{"compound": "HfTiO4 (hafnium titanate)", "space_group": "I-4m2, #119", "method": "DFT (PBE)", "theoretical smallest direct gap [eV]": 2.602}
{"compound": "In4Se3S", "space_group": "R3m, #160", "method": "hybrid DFT (HSE06)", "theoretical smallest direct gap [eV]": 0.742}
{"compound": "Sn2SSe", "system": "two-dimensional crystal, -1.2% uniaxial strain along a shortest lattice vector", "method": "DFT (PBE)", "theoretical smallest direct gap [eV]": 0.972}
{"compound": "ZnCdMgO3", "space_group": "P3m1, #156", "method": "DFT (r2SCAN)", "theoretical smallest direct gap [eV]": 0.430}
{"compound": "AlSc2N3", "space_group": "Immm, #71", "system": "+1% biaxial strain in the (001) plane, other dimensions held", "method": "optB88-vdW", "theoretical smallest direct gap [eV]": 1.689}
{"compound": "CsKY2Cd2N4", "space_group": "I-42m", "method": "HSE06@PBE", "theoretical smallest direct gap [eV]": 2.065}
{"compound": "Ti2ZrBa3O9", "space_group": "P4/mmm, #123", "system": "-1.5% biaxial strain in the (100) plane", "method": "HSE03", "theoretical smallest direct gap [eV]": 3.180}
{"compound": "rock-salt magnesium monosulfide", "space_group": "Fm-3m, #225", "method": "DFT (PBE)", "theoretical smallest direct gap [eV]": 3.834}
{"compound": "MoWO6", "space_group": "P4mm, #99", "method": "DFT (r2SCAN)", "theoretical smallest direct gap [eV]": 0.490}
{"compound": "ZrNCl (zirconium chloronitride)", "system": "two-dimensional crystal, -1.2% biaxial strain in its plane", "method": "HSE06@PBE", "theoretical smallest direct gap [eV]": 3.270}
{"compound": "VTaO5", "space_group": "Cmcm, #63", "system": "at 6 GPa", "method": "PBE0", "theoretical smallest direct gap [eV]": 3.262}
{"compound": "wurtzite zinc monosulfide", "space_group": "P63mc, #186", "system": "-1.5% biaxial strain in the (0001) plane", "method": "HSE06@PBE", "theoretical smallest direct gap [eV]": 3.239, "experiment": "unstrained ZnS (2H, P63mc): band gap 3.91 eV (2 K, gap at Gamma)"}
{"compound": "gray selenium (Se)", "system": "at 6 GPa", "method": "PBE+D3(BJ)", "remark": "doubtful: the gap is so narrow that the bands may be crossed or inverted", "theoretical smallest direct gap [eV]": 0.049, "experiment": "Se (P3221) at ambient pressure: smallest direct gap 1.95 eV (at an unstated temperature)"}
{"compound": "LiBiO3", "space_group": "R-3c", "system": "-2% biaxial strain in the (0001) plane", "method": "HSE06@PBE", "theoretical smallest direct gap [eV]": 1.899, "experiment": "unstrained LiBiO3 (Pccn): optical gap 1.8 eV (diffuse reflectance)"}
{"compound": "HfSSe", "space_group": "Cm, #8", "method": "DFT (PBEsol)", "remark": "doubtful: the gap is so narrow that the bands may be crossed or inverted", "theoretical smallest direct gap [eV]": 0.088}
{"compound": "B4As3Sb", "space_group": "Cm", "system": "-2% biaxial strain in the (001) plane", "method": "HSE06@PBE", "theoretical smallest direct gap [eV]": 1.981}
{"compound": "caesium silver indium chloride double perovskite", "system": "+2% uniaxial strain along [111]", "method": "HSE06@PBE", "theoretical smallest direct gap [eV]": 2.266}
{"compound": "rhombohedral KNbO3", "space_group": "R3m", "method": "DFT (PBEsol)", "theoretical smallest direct gap [eV]": 2.998}
{"compound": "TiSr2N2Br2", "space_group": "I4/mmm, #139", "system": "at 5 GPa", "method": "hybrid DFT (HSE06)", "theoretical smallest direct gap [eV]": 1.356}
{"compound": "Bi2Sb2SeTe5", "system": "two-dimensional crystal", "method": "DFT (PBE)", "theoretical smallest direct gap [eV]": 1.068}
{"compound": "SnGeSSe", "space_group": "Pm", "system": "+1.5% biaxial strain in the (001) plane", "method": "r2SCAN+rVV10", "theoretical smallest direct gap [eV]": 1.174}
{"compound": "CaSrSb4O12", "space_group": "P-31m, #162", "method": "HSE06@PBE", "theoretical smallest direct gap [eV]": 4.845}
{"compound": "KAlH4", "space_group": "I-4m2", "method": "HSE06@PBE", "theoretical smallest direct gap [eV]": 5.125}
{"compound": "TiTlCsBr6", "space_group": "P3m1, #156", "method": "DFT (PBE)", "theoretical smallest direct gap [eV]": 1.562}
{"compound": "PdRb2F6", "space_group": "Fm-3m, #225", "system": "-2% biaxial strain in the (001) plane", "method": "DFT (PBEsol)", "theoretical smallest direct gap [eV]": 2.184}
{"compound": "Sr2Zr2OSe5", "space_group": "Amm2", "system": "at 1.5 GPa", "method": "rVV10", "remark": "doubtful: the gap is so narrow that the bands may be crossed or inverted", "theoretical smallest direct gap [eV]": 0.183}
{"compound": "Ga4PAs3", "space_group": "Pmm2, #25", "method": "DFT (LDA)", "theoretical smallest direct gap [eV]": 0.570, "experiment": "Ga4PAs3 (alloy, F-43m): band gap 1.72 eV (film, photoluminescence)"}
{"compound": "SnSiO4", "space_group": "Cmmm", "system": "-2% biaxial strain in the (001) plane", "method": "GW (G0W0@PBEsol)", "theoretical smallest direct gap [eV]": 4.569}
{"compound": "Hf2PbSrO6", "space_group": "Pmm2, #25", "method": "DFT (PBEsol)", "theoretical smallest direct gap [eV]": 3.284}
{"compound": "GaScN2", "space_group": "P3m1, #156", "method": "HSEsol", "theoretical smallest direct gap [eV]": 3.492}
{"compound": "TiO2 (titanium(IV) oxide)", "space_group": "P42/nmc, #137", "system": "on the lattice of ZrO2", "method": "hybrid DFT (HSE06)", "theoretical smallest direct gap [eV]": 3.480, "experiment": "unstrained TiO2 (anatase, I41/amd): smallest direct gap 3.5 eV"}
{"compound": "Mg2SiO4 (dimagnesium silicate)", "space_group": "I4/mmm, #139", "system": "at 10 GPa", "method": "GW (G0W0@PBE)", "theoretical smallest direct gap [eV]": 7.013, "experiment": "Mg2SiO4 (forsterite, Pnma) at ambient pressure: band gap 8.8 eV (298 K, approximate value)"}